Calculated properties

Q: What does LDA give for ScZn₂Zr (space group Amm2, no. 38)?
A: The near-Fermi-level density of states (DOS, window half-width ≈ 0.2 eV) is 0.982 states/eV per atom and the mean Fermi velocity ⟨v_F⟩ is 2.323 10⁵ m/s.

Q: What does r²SCAN+rVV10 give for Sn2S2SeTe (space group P3m1)?
A: The volume per atom is 26.1 Å^3/atom.

Q: What does PBEsol give for O₈P₂SrZr (space group P-3, no. 147)?
A: The E_f is -2.87 eV per atom.

As measured, NbN (P63/mmc) at ambient pressure has a volume of 10.55 Å³/atom (diffraction).
Q: What does revTPSS give for delta′-niobium nitride (space group P6₃/mmc, no. 194) (at a pressure of 10 GPa)?
A: The volume per atom is 10.6 Å^3/atom.

Q: What does PBEsol on HSE06 bands with spin–orbit coupling give for LiNaRb₂Te₂ (space group P-4m2, no. 115)?
A: The spherically averaged electron mobility μ_n (300 K) is 89.32 cm²/Vs, the basal-plane component of the electron mobility tensor at 300 K is 88.28 cm²/Vs and the μ_e along c at 300 K is 91.41 cm²/Vs.

Q: What does HSE06 give for Hg₃S₆SeZn₄ (space group R3m, no. 160) (at a pressure of 1 GPa)?
A: The volume per atom is 22.5 Å^3/atom.

Task: estimate the HSE06+D3(BJ) result for LuScTe₃ (space group Cmc2₁, no. 36).
Answer: E_f -1.46 eV per atom

Q: What does LDA give for IrMgRhSc (space group F-43m, no. 216)?
A: The volume per atom is 14.9 Å^3/atom.

Q: What does PBEsol+SOC give for Co₃Fe₂Ge (space group P-3m1, no. 164) (-3% strain along [0001], no Poisson relaxation)?
A: The net magnetic moment μ is 1.64 μ_B/atom.

Task: estimate the r2SCAN result for Na2TaBiO6 (space group R3) (-1.6% biaxial strain in the (0001) plane).
Answer: volume per atom 12.2 Å^3/atom

Task: estimate the LDA result for Cd₂Pb₂S₃Te (space group Pm, no. 6) (+3% uniaxial strain parallel to [010]).
Answer: theoretical min. direct gap 1.138 eV

Q: What does DD-r²SCANH give for rhombohedral germanium telluride (biaxially strained by +1% in the (0001) plane)?
A: The theoretical min. direct gap is 0.942 eV.